Calculated properties

crystal, symmetry, system, functional, remark, result, experiment
majindeite (Mo₃Mg₂O₈), -, "Sr atom occupying a Mo lattice site, on 1 of 6 sublattice sites", DD-r²SCANH, "doubtful: the cells may differ in a second way, such as a distortion that only some of them made, so their differences needn't come from the stated change", calculated largest gap near EF 1.441 eV; calculated energy gap between occupied and unoccupied states 1.441 eV, -
Sn₂CuS₄, I4₁/amd, "Cd atom occupying a Cu lattice site, on 1 of 4 sublattice sites", DFT-r2SCAN, -, electronic density of states near the Fermi level (within about 0.4 eV) 0.406 states/eV per atom, -
Co₃Ti₅, P4/mmm, "Pd atom occupying a Co lattice site (13-fold site), on 1 of 12 sublattice sites", r²SCAN+rVV10, doubtful: it includes the strain energy of another functional's geometry, substitution energy -0.12 eV, -
TiZr₂Mg, P4/mmm, "neutral Zr on the Ti site, 36-atom cell, chemical potentials of the pure elements", r²SCAN+D3(BJ), doubtful: it includes the strain energy of another functional's geometry, defect formation energy 0.13 eV, -
Nb2TiSiC4, P3m1, "Ta substituting for Nb (site 2 of 2), 1 in 8", DFT-HSE06, doubtful: it includes the strain energy of another functional's geometry, substitution energy -0.16 eV, -
Ni₂CoW₃Ti₆, Cmmm, -, EAM (force field), -, V/N 15.6 Å³/atom, -
MgP2, P43212, "Te substituting for P (site 1 of 2), 1 in 32", DFT-HSE06, -, calculated energy gap between occupied and unoccupied states 0.000 eV, -
NbMo3Al2C2, P3m1, "neutral Al-on-Mo antisite (site 3 of 3), 32-atom cell", revTPSS, -, electronic density of states near the Fermi level (within about 0.4 eV) 0.528 states/eV per atom, -
GaCu₂AgSc₄, R-3m, -, N12, doubtful: it includes the strain energy of another functional's geometry, ΔEf -0.30 eV/atom, -
YScInAl, F-43m, "neutral Al-on-Y antisite, 32-atom cell, from the pure elements", rev-vdW-DF2, doubtful: it includes the strain energy of another functional's geometry, defect formation energy 1.10 eV, -
(010)-oriented InCd₂CuSe₄ surface, Cm, slab thickness = 8.4 Å, DFT-HSE06, -, conduction band minimum below the vacuum level 4.03 eV, -
alpha-PbO2-type MgF₂, -, -, DFT (LDA), -, calculated lowest direct bandgap 6.954 eV, MgF2 (P42/mnm): optical gap 11.8 eV (single crystal)
(11-20)-oriented NiMg₂Si surface, P6₃/mmc, slab thickness = 4.1 Å, HISS, -, electronic density of states near the Fermi level (within about 0.2 eV) 0.316 states/eV per atom, -
PdSe₂, Pa-3, -, DFT-PBEsol, "doubtful: differences from other cells or methods may come from unequal k-meshes, smearings or other settings", bulk modulus B0 97 GPa, -
Sc2ZrN3, P-3m1, -, PET-MAD-S 1.6 (machine-learned potential), -, lowest ω_opt(Γ) (< 0 if imaginary) 164.0 cm-1, -
ilmenite-type ZnSiO₃, -, "W atom occupying a Si lattice site, on 1 of 8 sublattice sites", DFT-r2SCAN, -, net spin magnetisation per cell 2 μ_B, -
ZnCuY₂As₂O₂, P-4m2, "Ga atom occupying a Zn lattice site, on 1 of 4 sublattice sites", HSE12, -, electronic density of states near the Fermi level (within about 0.4 eV) 0.128 states/eV per atom, -
AlRh₅Sc₂B₂, P4/mbm, "C atom occupying a B lattice site, on 1 of 8 sublattice sites", DFT-PBEsol, -, substitution energy 1.95 eV, -
TiSi₃TaC₅, P3m1, "neutral interstitial Li atom, supercell of 40 atoms", DFT-r2SCAN, -, electronic density of states near the Fermi level (within about 0.4 eV) 0.182 states/eV per atom, -
ilmenite-type SnCaO₃, -, "Sr atom occupying a Ca lattice site, on 1 of 6 sublattice sites", optB88-vdW, -, calculated largest gap near EF 3.079 eV; calculated energy gap between occupied and unoccupied states 3.079 eV, "undoped SnCaO3 (R-3): band gap 4.4 eV (powder, optical absorption)"
HgNO₃I, Pnma, -, OFR2, -, average electron effective mass 0.59 mₑ, -
Al₃Co₅, Cmmm, -, SOGGA11, doubtful: it includes the strain energy of another functional's geometry, ΔEf -0.35 eV/atom, -
Bi₂SrO₄, R-3m, "Sn atom occupying a Bi lattice site, on 1 of 8 sublattice sites", HSE06+D3(BJ), doubtful, calculated largest gap near EF 1.036 eV; net spin magnetisation per cell 0.500 μ_B; maximum site-projected spin moment 0.050 μ_B, -
(100)-oriented IrTi₄Zr surface, C2/m, slab thickness = 12.1 Å, DFT-r2SCAN, -, E_vac − EF 3.49 eV, -
(001)-oriented Zn₂Ti₃N surface, P4₁32, slab thickness = 8.4 Å, DFT-PBEsol, -, electronic density of states near the Fermi level (within about 0.2 eV) 1.015 states/eV per atom, -
Ca₄SrS₅, C2/m, -, DFT-PBEsol, without LO-TO splitting, highest phonon wavenumber at q = 0 (without LO–TO splitting) 277 cm-1, -
(0001)-oriented Co₃Hf₂Sc₂ surface, R-3m, slab thickness = 14.0 Å, WC, doubtful: it includes the strain energy of another functional's geometry, specific surface energy 1.75 J/m2, -
Mg₂CaBa₃, P4/mmm, "neutral vacancy on the Ba sublattice (8-fold site), 24-atom cell, chemical potentials of the pure elements", MACE-MPA-0 (machine-learned potential), -, defect formation energy 1.38 eV, -
(010)-oriented AgAuK₂O₄ surface, Amm2, slab thickness = 4.3 Å, DFT-r2SCAN, -, calculated E_gap 1.19 eV, -
Pt₃CaP, Pm, "neutral vacancy on the P sublattice, 30-atom cell, chemical potentials of the pure elements", DFT-HSE06, doubtful: it includes the strain energy of another functional's geometry, defect formation energy 2.32 eV, -
TaCo4Cu, F-43m, "neutral Cu-on-Co antisite, 24-atom cell", PBEsol+DMFT, -, largest lasting magnetic moment of any d shell in the paramagnetic regime 0.415 μ_B; largest unscreened (instantaneous) d-shell local moment 1.490 μ_B, -
(100)-oriented PdZr₂Si₂ surface, Immm, slab thickness = 5.7 Å, DFT-r2SCAN, -, nearest-neighbor distance averaged over all atoms 2.540 Å; separation of the film's two opposite outermost atomic planes 3.827 Å; shortest nearest-neighbor distance 2.336 Å, -